{"formula": "As2PbSi", "sg": "R3m", "xc": "SCAN", "cell volume per atom [Å³ per atom]": 27}
{"formula": "CuTa", "sg": "P-6m2", "xc": "MACE-MPA-0 (machine-learned potential)", "cell volume per atom [Å³ per atom]": 15}
{"formula": "AgCoSi2", "sg": "Pmc21", "xc": "MACE-MPA-0 (machine-learned potential)", "remark": "doubtful: it relaxed to a cell whose proportions differ from the given one's by over 8%", "Hill shear modulus [GPa]": 42.00, "VRH-averaged elastic modulus E [GPa]": 112.7}
{"formula": "wurtzite CdTe", "sg": "P63mc", "case": "+1.6% biaxial strain in the (0001) plane, other dimensions held", "xc": "HSE06@PBE", "calculated Eg [eV]": 1.4, "experimental value": "CdTe (P63mc): band gap 1.47 eV (film, UV-Vis absorption)"}
{"formula": "In2SSe", "case": "free-standing 2D crystal", "xc": "r²SCAN", "remark": "doubtful", "ionisation energy [eV]": 6.5}
{"formula": "FeNi3", "sg": "R-3m", "xc": "GGA-PBEsol", "formation energy from the elements [eV per atom]": 0.0}
{"formula": "CuK5Sb2", "sg": "R-3m", "case": "(0001) biaxial strain, ε = +1.2%", "xc": "DFT-LDA", "me* [m₀]": 0.18}
{"formula": "Ni2InAl3", "sg": "Fmm2", "xc": "DFT-LDA", "remark": "doubtful: it includes the strain energy of another functional's geometry", "formation energy from the elements [eV per atom]": -0.4}